With r2SCAN meta-GGA, we obtain for CoPdSi4 in R-3m (-2% [0001] uniaxial strain) an average volume per atom of 14.0 Å^3/atom.

With RPBE+D3, we obtain for ordered Ga0.5Al0.5N in Cm ((100) plane strained biaxially by +2%) a computed minimum direct band gap of 2.789 eV.

With DFT (PBE), we obtain for ordered PbHf0.5Ti0.5O3 in P4mm ((001) plane strained biaxially by +2%) a harmonic mean of the directional hole effective masses of 0.601 m0, an elastic strain energy of 6.693 meV per atom and a mean biaxial stress (tension positive) of 4.088 GPa.

With PBE0@PBE, we obtain for SrLaGaO4 in I4mm (-1% uniaxial strain along [110]) a computed minimum direct band gap of 6.134 eV.

Calculations on HfSnO4 in C2/m (lattice fixed to that of HfTiO4) with DFT (PBE) yield a mean nearest-neighbour distance of 2.003 Å and an avg. NN distance at the Sn site (6 neighbors) of 2.040 Å.

Calculations on ordered Sn0.25Ge0.5Si0.25 in Cm (+3% [100] uniaxial strain) with HSE06 hybrid DFT yield a computed band gap Eg of 0.21 eV.

Calculations on BiScN2 in C2/m with DFT (PBEsol) yield an avg. NN distance at the Bi site (6 neighbors) of 2.509 Å.

Calculations on ordered In0.5Ga0.5P0.5As0.5 in Cm with PET-OMAD-S (machine-learned potential) yield an average volume per atom of 23.9 Å^3/atom.

Calculations on HfSi2O6 in C222 ((100) plane strained biaxially by -1.6%) with DFT (PBE) yield an average volume per atom of 17.2 Å^3/atom.

Experimentally, ZnS (P63mc) has a volume of 19.76 Å³/atom (10-layer polytype, diffraction). Calculations on 10H-zinc sulfide (input structure in space group P63mc) with WC yield an average volume per atom of 19.7 Å^3/atom.

Experiment gives unstrained BiSBr (Pnma) a volume of 26.00 Å³/atom (diffraction). With PBE+D3(BJ), we obtain for demicheleite-(Br) (bismuth sulfobromide) in Pnma ((010) plane strained biaxially by +1%) an average volume per atom of 27.1 Å^3/atom.

When Cu2SnS3 (Cc) is measured, the formation enthalpy is -263.8 kJ/mol (powder, measured enthalpy of 2CuS + SnS reaction). With SevenNet-l3i5 (machine-learned potential), we obtain for dicopper tin trisulfide (Cu2SnS3) in Cm (Cm ordered phase) a ΔEf of -0.29 eV/atom.

With DFT-LDA, we obtain for ordered ZnS0.6Te0.4 in R3m (-3% axial strain along [11-20] at fixed cross-section) an elastic strain energy of 7.593 meV per atom and a uniaxial stress (tension positive) of -3.774 GPa.

Calculations on Ruddlesden-Popper Ba2ZrO4 with GW (G0W0 from PBEsol) yield a computed band gap Eg of 4.77 eV.

With DFT (PBE), we obtain for BaCu3Ga4 in P4/mmm ((001) plane strained biaxially by +1%) a lattice parameter a of 4.377 Å, a cell length c of 8.181 Å, a density of 6.431 g/cm³, a mean nearest-neighbour distance of 2.682 Å, a shortest center-to-vertex distance in the Ga coordination polyhedron of 2.583 Å and a maximum first-shell bond length around gallium of 3.095 Å.

With DFT (PBEsol), we obtain for ordered Mg0.5Zn0.5O in P3m1 ((0001) plane strained biaxially by -1.5%) a static relative permittivity of 7.4.

Experimentally, LiBiO3 (Pccn) has an optical gap of 1.63 eV (diffuse reflectance). With HSE06@PBE, we obtain for lithium bismuthate (LiBiO3) in R-3 a computed minimum direct band gap of 2.573 eV.

With PET-OMAD-S+D3(BJ) (machine-learned potential), we obtain for ordered W0.5Mo0.5S1.75Se0.25 in Pm an average volume per atom of 16.7 Å^3/atom.

Measurements on unstrained SiO2 (P41212) find a volume of 14.27 Å³/atom (296 K, diffraction). With CHGNet 0.3.0 (machine-learned potential), we obtain for low cristobalite (silica) ((001) plane strained biaxially by +1.2%) an average volume per atom of 16.0 Å^3/atom.

Calculations on WVS4 in P-6m2 ((0001) plane strained biaxially by +1%) with optB88-vdW yield a D(E) averaged from about 0.2 eV below to about 0.2 eV above EF of 0.353 states/eV per atom, a spin polarisation in the vicinity of the Fermi level of -39.71 % and a maximum spin magnetic moment on a single atom of 0.651 μB.

Calculations on a sheet of NbO2 (-0.8% uniaxial strain along a shortest lattice vector) with DFT (PBE) (remark: doubtful: the cells may differ in a second way, such as a distortion that only some of them made, so their differences needn't come from the stated change) yield a D(E) averaged from about 0.2 eV below to about 0.2 eV above EF of 0.527 states/eV per atom, an elastic strain energy of -4.418 meV per atom and a 2D uniaxial stress σ (positive in tension) of -0.065 N/m.

Calculations on Na2Pd3Ni3Ge4 in P6/mmm (+0.5% uniaxial strain along [0001]) with DFT (PBE) yield an average volume per atom of 16.8 Å^3/atom.

Calculations on an isolated sheet of ordered TiSe0.25S1.75 with DFT (PBEsol) yield a WF of 5.67 eV.

With r2SCAN meta-GGA, we obtain for zinc blende Si0.5Ge0.5 an average volume per atom of 21.5 Å^3/atom.

In the lab, Sr2FeO3F (P4/nmm) shows a = 3.854, c = 13.147 Å (diffraction). Calculations on Sr2FeO3F in P4/nmm (in the ferromagnetic phase) with DFT (PBEsol) yield a lattice parameter a of 3.808 Å, a cell length c of 13.17 Å, a density of 5.185 g/cm³ and a mean nearest-neighbour distance of 2.159 Å.

Calculations on LiNbS3 in R3c with DFT (PBE) yield a lattice parameter a of 6.319 Å, a cell length c of 17.02 Å, a density of 3.319 g/cm³ and a mean nearest-neighbour distance of 2.362 Å.

Calculations on SnZrS4 in P3m1 with PBE+D3(BJ) yield an electron effective mass m* of 0.66 m0.

Calculations on Ta3Co8Al in C2/m (at 4.5 GPa) with DFT-LDA yield a D(E) averaged from about 0.4 eV below to about 0.4 eV above EF of 0.686 states/eV per atom.

With DFT (PBE), we obtain for TiSiC2 in Cm (at 3 GPa) a maximum first-shell bond length around titanium of 2.069 Å and a ΔV/V0 of -1.607 %.

Calculations on NbCr4C5 in R-3m with PET-OMat-S (machine-learned potential) yield a modulus of rigidity (Hill average) of 139.7 GPa, a Young's modulus (Voigt–Reuss–Hill average) of 350.5 GPa, an elastic tensor component C11 of 416.6 GPa, an elastic tensor component C12 of 132.2 GPa, an elastic tensor component C13 of 162.7 GPa and an elastic tensor component C33 of 393.9 GPa.

With DFT (PBE), we obtain for RbRu2Ge2 in Fddd (+2% biaxial strain parallel to (100), zero out-of-plane strain) a mean nearest-neighbour distance of 2.663 Å, a shortest center-to-vertex distance in the Ru coordination polyhedron of 2.450 Å and a maximum first-shell bond length around ruthenium of 2.474 Å.

With PBE+U, we obtain for Mn2SnTiO6 in R3 a harmonic mean of the directional hole effective masses of 1.408 m0 and a maximum spin magnetic moment on a single atom of 4.619 μB.